* SiS2F12 in R-3: r²SCAN+rVV10 modulus of rigidity 8 GPa, E-modulus 21 GPa
* Sr2AuSb in Fm-3m: r²SCAN+rVV10 modulus of rigidity 26 GPa, E-modulus 64 GPa
* Be2SiO4 in I-42d: r2SCAN meta-GGA modulus of rigidity 128 GPa, E-modulus 317 GPa; vs expt.: Be2SiO4 (phenacite, R-3): shear modulus 98.9 GPa (single crystal, 298 K, isotropic average)
* fergusonite YNbO4: r2SCAN meta-GGA modulus of rigidity 63 GPa, E-modulus 167 GPa
* Mn3ScO6 in Ia-3: r2SCAN meta-GGA modulus of rigidity 79 GPa, E-modulus 206 GPa
* Mn4Fe3Ga2 in P-1: r2SCAN meta-GGA modulus of rigidity 44 GPa, E-modulus 116 GPa
* GeVF8 in Pmna: r²SCAN+U+rVV10 modulus of rigidity 23 GPa, E-modulus 56 GPa
* Mg2SiO4 in I-42d: r2SCAN meta-GGA modulus of rigidity 40 GPa, E-modulus 99 GPa; vs expt.: Mg2SiO4 (Pnma): Young's modulus 198 GPa (296 K, from the bulk modulus and Poisson's ratio measured by Chung); Mg2SiO4 (wadsleyite (β)): shear modulus 114 GPa (single crystal, 298 K, isotropic aggregate value)
* PtI2 in I4/mmm: r2SCAN meta-GGA modulus of rigidity 8 GPa, E-modulus 19 GPa
* Ba2FeSbO6 in Fm-3m: r²SCAN+U modulus of rigidity 93 GPa, E-modulus 233 GPa
* Ga5P3Se3 in Pc: r²SCAN+rVV10 modulus of rigidity 39 GPa, E-modulus 97 GPa
* PtTiO4 in Cmmm: r²SCAN+U modulus of rigidity 95 GPa, E-modulus 254 GPa